Benchmark for cyclohexasulfur (S)

### Volume
| source | value | notes |
|---|---|---|
| PBE+D3 | 22.46 Å³/atom | calculated |
| optPBE-vdW | 25.1 Å³/atom | calculated |
| optB88-vdW | 23.44 Å³/atom | calculated |
| DFT (LDA) | 20.26 Å³/atom | calculated |
| MS2 | 27.7 Å³/atom | calculated |
| optB86b-vdW | 22.76 Å³/atom | calculated |
| r²SCAN+D3(BJ) | 23.11 Å³/atom | calculated |
| LAK | 25.11 Å³/atom | calculated |
| DFT (r2SCAN) | 25.44 Å³/atom | calculated |
| PET-OMAD-S+D3(BJ) (machine-learned potential) | 19.98 Å³/atom | calculated |
| DFT-PBEsol | 22.9 Å³/atom | calculated |
| vdW-DF3-opt1 | 21.64 Å³/atom | calculated |
| rev-vdW-DF2 | 22.64 Å³/atom | calculated |
| r²SCANh | 25.64 Å³/atom | calculated |
| measured | 23.56 Å³/atom | 183 K, diffraction |
| measured | 24.10 Å³/atom | diffraction |

### Density
| source | value | notes |
|---|---|---|
| HSE06+D3 | 2.045 g/cm³ | calculated |
| measured | 2.14 g/cm³ | epsilon rhombohedral (S6 rings) |

### Lattice constant a
| source | value | notes |
|---|---|---|
| r²SCAN+D4 | 10.76 Å | calculated |
| BEEF-vdW | 11.42 Å | calculated |
| rev-vdW-DF2 | 10.64 Å | calculated |
| PBE+D3 | 10.57 Å | calculated |
| MS2 | 10.97 Å | calculated |
| rVV10 | 10.7 Å | calculated |
| DFT (LDA) | 10.21 Å | calculated |
| revPBE+D3 | 10.47 Å | calculated |
| vdW-DF-cx | 10.54 Å | calculated |
| OFR2 | 10.69 Å | calculated |
| DFT-PBEsol | 10.42 Å | calculated |
| optB86b-vdW | 10.64 Å | calculated |
| r²SCAN0 | 10.96 Å | calculated |
| DFT (r2SCAN) | 10.91 Å | calculated |
| measured | 10.818 Å | - |
| measured | 10.766 Å | 183 K, diffraction |
| measured | 10.9 Å | rhombohedral |

### Highest zone-center phonon (calculated without LO-TO splitting)
| source | value | notes |
|---|---|---|
| DFT (LDA) | 439 cm⁻¹ | calculated |
| PET-OMAD-S+D3(BJ) (machine-learned potential) | 447 cm⁻¹ | calculated |
| rVV10 | 430.5 cm⁻¹ | calculated |
| r²SCAN+D3(BJ) | 473.1 cm⁻¹ | calculated |
| HSE06+D3 | 497.9 cm⁻¹ | calculated |
| vdW-DF3-opt1 | 435.6 cm⁻¹ | calculated |
| rev-vdW-DF2 | 438.9 cm⁻¹ | calculated |
| measured | 471 cm⁻¹ | 183 K, Raman |

### Lattice constant c
| source | value | notes |
|---|---|---|
| r²SCAN+D4 | 4.232 Å | calculated |
| BEEF-vdW | 4.742 Å | calculated |
| OFR2 | 4.304 Å | calculated |
| PBE+D3 | 4.178 Å | calculated |
| rev-vdW-DF2 | 4.192 Å | calculated |
| r²SCAN+D3 | 4.196 Å | calculated |
| DFT (r2SCAN) | 4.439 Å | calculated |
| DFT-PBEsol | 4.386 Å | calculated |
| vdW-DF3-opt2 | 4.137 Å | calculated |
| rVV10 | 4.221 Å | calculated |
| DFT (LDA) | 4.036 Å | calculated |
| r²SCANh | 4.453 Å | calculated |
| MS2 | 4.787 Å | calculated |
| revPBE+D3 | 3.97 Å | calculated |
| measured | 4.28 Å | rhombohedral, S6 rings, 298 K, X-ray diffraction |
| measured | 4.225 Å | 183 K, diffraction |